According to PET-OMAD-S (machine-learned potential), cesium gold germanide (Cs3AuGe4) (space group #59) (uniaxial strain ε = -0.5% along [010]) has a volume per atom of 35 Å^3/atom. In experiments on unstrained Cs3AuGe4 (Pmmn), the volume is 35.69 Å³/atom (diffraction).

According to GFN1-xTB (tight binding), cubic BAs (space group #216) has a calculated band-gap energy of 1.3 eV. In the lab, it shows a band gap of 1.82 eV (zincblende).

At the r²SCAN level, ordered Mg0.75Zn0.25Se0.5Te0.5 (space group #25) shows a volume per atom of 29 Å^3/atom.

According to PBEsol+DMFT, the Fe-Co-Pd compound Fe10CoPd (space group #12) (uniaxial strain ε = +1% along [010]) has a max. long-lived d moment (PM state) of 2.356 μB and a largest unscreened (instantaneous) d-shell local moment of 2.650 μB.

According to HSE06, Ga5NPAs3 (space group #1) (45% unlike-species pairs, P1 ordering) has a relative energy taking the Cm atomic ordering with 42% unlike-species pairs as zero of 2.164 meV per atom.

According to SCAN0, Pb3MgS4 (space group P4/mmm) (+2% biaxial strain in the (001) plane) has a calculated band-gap energy of 1.8 eV.

According to PBEsol, VWMn4 (space group P-3m1) has a bulk modulus B0 of 299 GPa.

At the PBEsol level, the Mn-Fe-Co compound MnFe3Co3 (space group #42) (uniaxial strain ε = +1.2% along [010]) shows a net spin moment of 2.0 μB per atom.

At the r²SCAN level, lanthanum silver titanium oxide (LaAgTiO4) (space group #129) (pressure: 9 GPa) shows a volume per atom of 13 Å^3/atom. As measured, LaAgTiO4 (P4/nmm) at ambient pressure has a volume of 13.31 Å³/atom (diffraction).

According to r2SCAN+rVV10, lead bismuth sulfide (PbBi2S4) (space group #166) (ε_biax = -3% in the (0001) plane, all other strains zero) has an energy difference ΔE with respect to the unstrained lattice of 19.70 meV per atom and a mean in-plane normal stress in the tension-positive convention of -4.209 GPa.

According to rev-vdW-DF2, WSnS4 (space group P-6m2) has a volume per atom of 20 Å^3/atom.

According to HSE06, the Cu-Zn-In compound Cu5Zn4In (space group #123) (remark: without LO-TO splitting) has a top zone-centre optical mode of 190 cm^-1.